First-principles data

[GGA-PBEsol] hexagonal LaCl3 (P63/m), (0001) surface, 6.5 Å film: ionization potential = 6.78 eV
[PBEsol0] SiGe(11-20) (P-6m2, hexagonal), film thickness: 7.8 Å, termination: H: ionization potential = 5.47 eV
[rev-vdW-DF2] Ga4Se3S (Cm, monoclinic), ultrathin sheet, N = 2 layers (remark: doubtful): ionization potential = 5.67 eV
[LDA] BiSb3Se3Te3 (Pm, monoclinic), ultrathin sheet, N = 2 layers (remark: doubtful): ionization potential = 4.97 eV
[r²SCAN] Ge3Si(010) (Imm2, orthorhombic), film thickness: 6.5 Å, termination: H: ionization potential = 4.64 eV
[BLYP] TiGeO4(010) (Cmmm, orthorhombic), d_slab = 6.5 Å: ionization potential = 7.50 eV
[GGA-PBE] alpha-quartz GeO2(0001) (P3221, trigonal), d_slab = 19.0 Å: ionization potential = 8.37 eV
[r2SCAN+D3(BJ)] Bi2Te2Se (R-3m, rhombohedral), ultrathin sheet, N = 2 layers: ionization potential = 5.22 eV
[HSE06@PBE] Ge5STe4 (Cm), (010) surface, 6.2 Å film: ionization potential = 5.20 eV
[r²SCAN] cubic AlP(110), d_slab = 5.8 Å: ionization potential = 5.76 eV
[GGA-PBEsol] ZrGeO4 (I41/a), (001) surface, 10.5 Å film: ionization potential = 7.56 eV
[GGA-PBE] β-Si3N4(0001), d_slab = 4.4 Å: ionization potential = 5.84 eV
[r2SCAN+rVV10] ZnWO4 (C2/c, monoclinic), ultrathin sheet, N = 2 layers: ionization potential = 7.90 eV
[GGA-PBE] BaHfN2(11-20) (R3m, rhombohedral), d_slab = 7.3 Å: ionization potential = 2.93 eV
[r2SCAN+D3(BJ)] 1T-SnS2, ultrathin sheet, layer count 1: ionization potential = 7.09 eV; vs lab value: SnS2 (P-3m1): ionisation energy = 6.44 eV (single crystal, 300 K, slight surface contamination, possible band bending, XPS)
[HSE06@PBE] wurtzite CdS (P63mc), (10-10) surface, 10.9 Å film: ionization potential = 6.60 eV; vs lab value: CdS (P63mc): ionisation energy = 7.26 eV (photoemission)